FeSi-type CrGe, tetrahedral spin order
functional: r2SCAN
average DOS within approximately ±0.2 eV of the Fermi level: 0.587 states/eV per atom
maximum site-projected spin moment: 2.556 μ_B

Ir₃Si₂ in P3̄m1, No. 164, biaxial ε_∥ = +2%, (0001) plane
functional: HSE12s
average DOS within approximately ±0.2 eV of the Fermi level: 0.172 states/eV per atom

SnCdNa₂Se₄ in I4̄, No. 82
functional: LDA
CBM effective mass: 0.20 m_0

Ni9PdSn2 in P4/mmm
functional: r2SCAN
calculated energy gap: 0.00 eV

CoAu₂GeS₄ in Pmn2₁, No. 31, spin-restricted
functional: HSE06
calculated energy gap: 0.00 eV

Ru in Fm3̄m, No. 225, biaxial ε_∥ = +0.5%, (111) plane
functional: EAM (force field)
V/N: 14.4 A^3/atom
expt.: unstrained Ru (P63/mmc): volume = 13.57 Å³/atom (diffraction)

VPt3 in Pm-3m
functional: HSE06
average DOS within approximately ±0.2 eV of the Fermi level: 0.456 states/eV per atom
electron spin polarization in an energy window around E_F: 51.26 %
modulus of rigidity (Hill average): 106.7 GPa
VRH Young's modulus: 278.7 GPa
stiffness matrix element C11: 339.4 GPa
stiffness matrix element C12: 189.6 GPa

Ga₂TiMg in P4/mmm, No. 123
functional: r2SCAN
unit-cell edge length a: 4.075 angstrom
lattice parameter c: 3.896 angstrom
ρ: 5.432 g/cm^3
mean nearest-neighbour (NN) spacing: 2.819 angstrom

CaH₂ in P4/nmm, No. 129
functional: PBEsol
V/N: 11.7 A^3/atom
expt.: CaH2 (Pnma): volume = 11.98 Å³/atom (diffraction)

Ru₂Co in Cmcm, No. 63
functional: HSE06
V/N: 12.2 A^3/atom

Ni₇Ge in P6̄m2, No. 187, ε_biax = +3.6% in the (0001) plane, all other strains zero
functional: PBEsol
mean nearest-neighbour (NN) spacing: 2.501 angstrom
minimum first-shell coordination distance d_min of Ge: 2.519 angstrom
maximum distance from Ge to its first-shell neighbors: 2.558 angstrom

SrGe₂Br₆ in C2/m, No. 12
functional: rev-vdW-DF2
V/N: 32.0 A^3/atom

ScBi₂TiO₆ in R3, No. 146
functional: MACE-MPA-0 (machine-learned potential)
remark: doubtful: it relaxed to a cell whose proportions differ from the given one's by over 8%
stiffness matrix element C44: 26.69 GPa
Poisson's ratio (Voigt–Reuss–Hill average): 0.307
longitudinal sound velocity v_l (polycrystalline): 4.231 km/s
shear sound speed (polycrystalline): 2.232 km/s
Debye temperature from elastic wave velocities: 311.1 K

Ga₄As₃Sb in P4̄m2, No. 115, with the lattice vectors of In₄As₃Sb
functional: GFN1-xTB (tight binding)
modulus of rigidity (Hill average): 19.63 GPa
VRH Young's modulus: 46.29 GPa
stiffness matrix element C11: 50.75 GPa
stiffness matrix element C12: 8.99 GPa
stiffness matrix element C13: 12.71 GPa
stiffness matrix element C33: 46.13 GPa

SbAs₃Te₆ in P2₁/m, No. 11, ε_biax = +3.6% in the (001) plane, all other strains zero
functional: r2SCAN0
calculated minimum direct energy gap: 1.497 eV

Hf₅S₄ in I4/m, No. 87
functional: r2SCAN
remark: doubtful
average DOS within approximately ±0.2 eV of the Fermi level: 0.428 states/eV per atom

AlIn₂B₂N₅ in R3m, No. 160
functional: PBEsol
remark: doubtful
m_h* (harmonic average over directions): 0.479 m_0

hexagonal TaB₂
functional: TPSS
average DOS within approximately ±0.2 eV of the Fermi level: 0.339 states/eV per atom
⟨v_F⟩: 8.713 10⁵ m/s

Ga2Sb2Te5Se in P1
functional: HSE06
calculated energy gap: 1.36 eV

Al₂Cu₃Ti₃Ni₂ in Pm, No. 6
functional: MACE-MPA-0 (machine-learned potential)
softest optical mode frequency at q = 0 (negative if unstable): 99.81 cm⁻¹

MoSi2-type AlCr₂, at 4 GPa
functional: r2SCAN
unit-cell edge length a: 2.913 angstrom
lattice parameter c: 8.568 angstrom
ρ: 5.984 g/cm^3
mean nearest-neighbour (NN) spacing: 2.429 angstrom
minimum first-shell coordination distance d_min of Cr: 2.345 angstrom
maximum distance from Cr to its first-shell neighbors: 2.345 angstrom
expt.: AlCr2 (C11b, I4/mmm) at ambient pressure: a = 3.005, c = 8.649 Å; AlCr2 (I4/mmm) at ambient pressure: density = 5.633 g/cm³ (X-ray)

CuPd₂CaSrGe₃ in P1, No. 1, under uniaxial strain of +2% in the [001] direction, other dimensions fixed
functional: PBEsol
average DOS within approximately ±0.4 eV of the Fermi level: 0.577 states/eV per atom
strain-induced change in total energy: 3.035 meV per atom
axial stress under uniaxial loading (tensile positive): 2.417 GPa

Al₃Rh₃PtCo in P4mm, No. 99
functional: PBEsol
remark: without LO-TO splitting
highest-frequency Γ mode without LO–TO splitting: 405 cm⁻¹

Sn₃PdNi₃ in Cm, No. 8
functional: r2SCAN
mean Pd-site bond distance (CN = 9): 2.751 angstrom